Simulation summary

LiSn₂As₂ [#166] was studied in B3LYP, where its average volume per atom equals 25.8 A^3/atom.
Within GGA-PBEsol, TBCCO-2212 (Tl₂Ba₂CaCu₂O₈) [#139] is found to have an average volume per atom of 14.4 A^3/atom. Measurements on it find a volume of 14.52 Å³/atom (diffraction).
Within DFT-LDA, Mg2GeSe4 [Pnma] is found to have an average volume per atom of 22.9 A^3/atom.
cubic barium zirconium oxide [#221] was studied in revTPSS, where its average volume per atom equals 14.9 A^3/atom. As measured, BaZrO3 (Pm-3m) has a volume of 14.73 Å³/atom (diffraction).
Within GGA-PBE, NiNb2O6 [Pbcn] is found to have an average volume per atom of 11.4 A^3/atom. In the lab, it shows a volume of 11.09 Å³/atom (diffraction).
EuBiW₂O₉ [#62] was studied in r2SCAN meta-GGA, where its average volume per atom equals 14.1 A^3/atom. When it is measured, the volume is 13.99 Å³/atom (293 K, diffraction).
Nb5Ga3 [I4/mcm] was studied in revPBE, where its average volume per atom equals 17.2 A^3/atom. In experiments on it, the volume is 16.78 Å³/atom (diffraction).
HfAu₂ [#139] was studied in r2SCAN+rVV10, where its average volume per atom equals 18.1 A^3/atom.
Within PBE+D3, CsYCdSe₃ [#63] is found to have an average volume per atom of 30.8 A^3/atom. Experimentally, CsYCdSe3 (Cmcm) has a volume of 30.91 Å³/atom (153 K, diffraction).
Within revPBE+D3, KY(TeO₃)₂ [#62] is found to have an average volume per atom of 17.3 A^3/atom. Experiment gives it a volume of 17.39 Å³/atom (298 K, diffraction).
Within HSE06 hybrid DFT, manganese selenophosphate (MnPSe₃) [#148] is found to have an average volume per atom of 26.8 A^3/atom.
Within r2SCAN meta-GGA, α-scandium is found to have an average volume per atom of 25.0 A^3/atom. Experiment gives it a volume of 25.00 Å³/atom (diffraction).
Within HSE06 hybrid DFT, rhodium monosilicide (RhSi) [#14] is found to have an average volume per atom of 12.9 A^3/atom. Measurements on it find a volume of 13.04 Å³/atom (diffraction).
HoPt₃ [#221] was studied in AM05, where its average volume per atom equals 16.5 A^3/atom. In the lab, HoPt3 (Pm-3m) shows a volume of 16.78 Å³/atom (diffraction).
Within r2SCAN+D3, scheelite-type calcium molybdenum oxide is found to have an average volume per atom of 12.8 A^3/atom. As measured, it has a volume of 12.99 Å³/atom (298 K, diffraction).
Within RPBE, CeVO4 [I41/amd] is found to have an average volume per atom of 15.3 A^3/atom. When CeVO4 (I41/amd) is measured, the volume is 14.62 Å³/atom (diffraction).
Y-124 (Ba₂YCu₄O₈) [#65] was studied in vdW-DF2, where its average volume per atom equals 14.8 A^3/atom. When it is measured, the volume is 13.47 Å³/atom (diffraction).
strontium iron arsenide (SrFe₂As₂) [#139] was studied in optB88-vdW, where its average volume per atom equals 18.8 A^3/atom. In experiments on SrFe2As2 (I4/mmm), the volume is 19.04 Å³/atom (diffraction).
Within MS2, chalcopyrite CuGaTe2 [I-42d] is found to have an average volume per atom of 26.7 A^3/atom.
Within optB88-vdW, Cs2AgBiBr6 [Fm-3m] is found to have an average volume per atom of 36.3 A^3/atom.
Within vdW-DF2, dodecacalcium hepta-aluminate (Ca₁₂Al₁₄O₃₃) [#82] is found to have an average volume per atom of 15.3 A^3/atom.
magnesite (magnesium carbonate) was studied in GGA-PBE, where its average volume per atom equals 9.7 A^3/atom. In experiments on it, the volume is 9.32 Å³/atom (diffraction).
K₃Cr₂P₃S₁₂ [#14] was studied in rVV10 (remark: it relaxed far from the starting structure), where its average volume per atom equals 25.6 A^3/atom. Measurements on it find a volume of 25.68 Å³/atom (diffraction).
Within vdW-DF2, sodium hydride (NaH) [#225] is found to have an average volume per atom of 13.9 A^3/atom. In experiments on NaH (Fm-3m), the volume is 14.53 Å³/atom (diffraction).
Within r2SCAN meta-GGA, LiNO3 [R-3c] is found to have an average volume per atom of 9.4 A^3/atom.
Within revPBE, RTA (RTA) is found to have an average volume per atom of 16.0 A^3/atom. Measurements on it find a volume of 14.90 Å³/atom (295 K, diffraction).
Within optB86b-vdW, BaSn₅ [#191] is found to have an average volume per atom of 29.8 A^3/atom.
WTe2 [Pmn21] was studied in rev-vdW-DF2, where its average volume per atom equals 26.1 A^3/atom.
SrGe2 [P-3m1] was studied in HSE06 hybrid DFT, where its average volume per atom equals 25.4 A^3/atom. When it is measured, the volume is 25.11 Å³/atom (diffraction).
mixed-valence perovskite CsAuBr₃ was studied in BEEF-vdW, where its average volume per atom equals 38.8 A^3/atom.
zinc blende gallium monophosphide was studied in GGA-PBE, where its average volume per atom equals 20.9 A^3/atom. When it is measured, the volume is 20.24 Å³/atom (diffraction).
Within BEEF-vdW, Pd [Fm-3m] is found to have an average volume per atom of 15.8 A^3/atom. In the lab, it shows a volume of 14.75 Å³/atom (diffraction).